Calculated properties

Task: estimate the rigid-ion Morse (force field) result for BaAl2Si2O8 in P-3.
Answer: volume 14.3 Å3/atom
Measurements on BaAl2Si2O8 (P21/c) find a volume of 14.35 Å³/atom (diffraction).